Calculated properties

Crystal & Symmetry & System & expt. & Method & Remark & Result \\
\hline
orthorhombic intermetallic Dy11V4Hg9 & Cmmm & - & - & GGA-PBE & - & E_f -0.2 eV/atom \\
rhombohedral SiGe & R-3m & ε_biax = -0.5% in the (0001) plane & Si0.5Ge0.5 (diamond-type random alloy, Fd-3m): highest zone-centre phonon 490 cm⁻¹ (film, 300 K, Raman scattering) & PET-MAD-S 1.6 (machine-learned potential) & without LO-TO splitting & highest Γ-point phonon frequency 469 cm^-1 \\
B31 nickel monosilicide & - & - & - & GGA-PBEsol & - & electronic density of states near the Fermi level (within about 0.2 eV) 0.246 states/eV per atom \\
rhombohedral Ga4AlNAs4 & R3m & - & - & GFN1-xTB (tight binding) & - & lowest ω_opt(Γ) (< 0 if imaginary) 32.96 cm^-1 \\
YVCoAu & Amm2 & at 10 GPa & - & GGA-PBE & - & longest V bond length in the first coordination shell 2.290 angstrom; relative volume change -9.959 % \\
In2GaSb3 & Imm2 & - & - & GGA-PBEsol & - & lowest ω_opt(Γ) (< 0 if imaginary) 39.35 cm^-1 \\
trigonal Hg2AsCl & P3m1 & - & - & PET-MAD-S 1.6 (machine-learned potential) & without LO-TO splitting & highest Γ-point phonon frequency 204 cm^-1 \\
trigonal intermetallic Ni5Cu3Sn4 & P3m1 & - & - & LAK & - & theoretical band-gap energy 0.0 eV \\
tetragonal intermetallic CoNi6Al & P4/mmm & - & - & GGA-PBE & - & net magnetization 0.6 Bohr magnetons per atom \\
monoclinic Mg10GeBi & C2 & - & - & r²SCAN+D3(BJ) & - & electronic density of states near the Fermi level (within about 0.4 eV) 0.417 states/eV per atom \\
trigonal ZrWSSe3 & P3m1 & - & - & DFT-LDA & doubtful & electronic density of states near the Fermi level (within about 0.2 eV) 0.214 states/eV per atom \\
tetragonal cadmium copper phosphide Cd3Cu3P4 & P-42m & 4 GPa & - & GGA-PBE & - & atomic volume 19 Å^3/atom \\
NaCl-type cadmium(II) sulfide & - & - & CdS (P63mc): band gap 2.4 eV (295 K) & B3LYP & - & theoretical band-gap energy 1.5 eV \\
hexagonal intermetallic WRh3 & P6_3/mmc & - & volume 14.00 Å³/atom (diffraction) & GGA-PBE & - & atomic volume 14 Å^3/atom \\
orthorhombic yttrium niobate & Cmmm & - & YNbO4 (C2/c): volume 12.22 Å³/atom (diffraction) & PET-OMat-S (machine-learned potential) & - & atomic volume 14 Å^3/atom \\
Ge4S2SeTe & Cm & - & - & GGA-PBEsol & doubtful: the gap is so narrow that the bands may be inverted & CBM effective mass 0.11 m₀ \\
orthorhombic Si3GeSn2 & Imm2 & - & - & GGA-PBEsol & - & atomic volume 25 Å^3/atom \\
tetragonal perovskite lead titanium oxide & - & +1.5% [110] uniaxial strain, lateral dimensions fixed & - & GGA-PBE & - & theoretical band-gap energy 2.0 eV \\
hexagonal germanium monoselenide & P6_3/mmc & - & - & rev-vdW-DF2 & - & transverse sound velocity v_t of the polycrystalline aggregate 2.377 km s⁻¹; Debye temperature from elastic constants 277.1 K \\
B1 zinc(II) oxide & - & ε_biax = +0.8% in the (001) plane & unstrained ZnO (wurtzite, P63mc): hole mass 0.59 m_e (single value) & PBE+D3(BJ) & - & direction-averaged hole mass m_h (harmonic mean) 0.762 m₀; strain energy E_s 0.819 meV atom⁻¹; average in-plane stress (σ_xx + σ_yy)/2 (tensile > 0) 1.611 GPa \\
WZrSe4 & P3m1 & on the lattice of WPtSe4 & - & vdW-DF-cx & - & electronic density of states near the Fermi level (within about 0.2 eV) 0.346 states/eV per atom \\
orthorhombic Al4PAs3 & Pmm2 & using the Ga4PAs3 cell parameters & - & GFN1-xTB (tight binding) & - & B_0 38 GPa \\
GeZnO2 & P-4m2 & on the lattice of CdZnO2 & - & GGA-PBE & doubtful & electronic density of states near the Fermi level (within about 0.2 eV) 0.021 states/eV per atom \\
CoCrS2Br2 & - & free-standing 2D crystal & - & HSE & - & maximum local spin moment 3.031 μB \\